DFT results

C17H22B10 (P-1, no. 2), at 1 GPa / TASK (remark: doubtful) / mean electron effective mass 4.96 electron masses
Ba4PtOI2 (P2/m) / HSE06 / computed band gap 0.00 eV
W3MoN4 (Fmm2) / r2SCAN / volume 10.2 Å³ per atom
LaFe4Al8 (I4/mmm), -0.75% biaxial strain in the (001) plane / AM05 / net magnetic moment 0.44 μB per atom
ZnCu2GeSTe3 (Cm, no. 8), +2.4% equibiaxial strain in (001) / HSE06 (remark: doubtful) / computed band gap 0.45 eV
CuRh5Mn2 (I4/mmm, no. 139), at 4 GPa / PBEsol (remark: not the ground state) / lattice constant a 5.283 Å / lattice constant c 7.325 Å / density 11.18 g/cm³ / mean distance to the nearest neighbour 2.616 Å / shortest distance from Cu to its first shell of neighbours 2.616 Å / longest distance from Cu to its first shell of neighbours 2.641 Å
Hf4C3S (Cmmm, no. 65) / rMS-RPBEl / density of states within about 0.2 eV of the Fermi level 0.226 states/eV per atom
CaAg2I4 (C2/m, no. 12) / r2SCAN / computed band gap 2.63 eV
Sn2PbSrO6 (I-42m, no. 121) / HSE06 / volume 13.3 Å³ per atom
Mo5Ge3 (I4/mcm, no. 140) / HSEsol / density of states within about 0.4 eV of the Fermi level 0.497 states/eV per atom
InAlP2 (P-4m2), at 2 GPa / r2SCAN / hole mass (harmonic mean over directions) 0.288 m_e
NbW2S6 (P-6m2, no. 187) / optB88-vdW / density of states within about 0.2 eV of the Fermi level 0.312 states/eV per atom
Lu2SiSe (R-3m, no. 166) / AM05 / formation energy -1.20 eV per atom
Ag5Cu3 (I4mm) / PBEsol / density of states within about 0.2 eV of the Fermi level 0.253 states/eV per atom / shear modulus (Hill average) 37.29 GPa / Young's modulus (Hill average) 102.3 GPa / elastic constant C11 163.0 GPa / elastic constant C12 116.7 GPa / elastic constant C13 121.9 GPa
Ne (P63/mmc), at 8 GPa / HSE06+BSE / binding energy of the lowest direct exciton 3.283 eV / energy of the lowest bright exciton 12.70 eV / refractive index at 589 nm with excitons 1.219 [experiment: Ne (solid) at ambient pressure: exciton binding energy 4.22 eV (n=1 bulk exciton, J=3/2, gap minus n=1 energy)]
Sr2SiS4 (Ama2, no. 40) / HSE06 / computed band gap 4.45 eV [experiment: Sr2SiS4 (monoclinic P21/m): band gap 4.35 eV (powder, diffuse reflectance)]
SnBa5S6 (C2/m, no. 12), +3% equibiaxial strain in (100) / HSE06 / computed smallest direct gap 2.945 eV / energy relative to the unstrained cell 12.85 meV/atom / mean in-plane stress, positive in tension 2.054 GPa
Ag2ScSbS4 (P2/m, no. 10) / HSE06 / formation energy -0.76 eV per atom
TlK2Br3 (Immm, no. 71) / vdW-DF2 / volume 38.7 Å³ per atom
Ga3PAsSb (P3m1, no. 156), uniaxially strained by +1% along [0001] / PBEsol / energy relative to the unstrained cell 0.823 meV/atom / uniaxial stress, positive in tension 1.219 GPa
nickel trichloride (R-3, no. 148) / rev-vdW-DF2+SOC / net magnetic moment 0.25 μB per atom
CuIr3Ti2Si4 (P-4m2, no. 115) / PBEsol / density of states within about 0.2 eV of the Fermi level 0.674 states/eV per atom / shear modulus (Hill average) 36.14 GPa / Young's modulus (Hill average) 101.9 GPa / elastic constant C11 195.7 GPa / elastic constant C12 184.3 GPa / elastic constant C13 155.3 GPa
Cu5Ag2 (R-3m, no. 166) / r2SCAN / volume 13.3 Å³ per atom
Zn4Pb3Se7 (Cm, no. 8) / r2SCAN / volume 28.5 Å³ per atom